Simulation summary

At the hybrid DFT (HSE06) level, orthorhombic FeOCl in Pmmn (r2SCAN+U+rVV10 relaxed structure) shows a calculated smallest valence-to-conduction band separation at the same k-point of 2.94 eV.
According to HSEsol, monoclinic NbF5 in C2/m (remark: it relaxed far from the starting structure) has a calculated smallest valence-to-conduction band separation at the same k-point of 7.24 eV.
According to PBE0, rhombohedral AsI3 in R-3 has a calculated smallest valence-to-conduction band separation at the same k-point of 3.90 eV.
According to an optimally tuned hybrid with spin-orbit coupling, triclinic Rb2In2(Te4O10)(TeO3)2 in P-1 (r2SCAN-optimized structure) has a calculated smallest valence-to-conduction band separation at the same k-point of 5.25 eV.
At the vdW-DF3-opt2 level, GaF3 in R-3c shows a calculated smallest valence-to-conduction band separation at the same k-point of 4.98 eV. Experiment gives it a band gap of 9.6 eV (rhombohedral).
According to hybrid DFT (HSE06), orthorhombic PbBiO2Cl in Cmcm (r2SCAN-optimized structure) has a calculated smallest valence-to-conduction band separation at the same k-point of 3.10 eV. Measurements on it find an optical gap of 2.45 eV (at an unstated temperature, by diffuse reflectance, on a powder).
According to PBEsol-1/2, α-Li3N (r2SCAN-optimized structure) has a calculated smallest valence-to-conduction band separation at the same k-point of 3.52 eV.
According to HSE06, corrected for spin-orbit coupling, orthorhombic AgVO2(IO3)2 in Pccn has a calculated smallest valence-to-conduction band separation at the same k-point of 2.98 eV.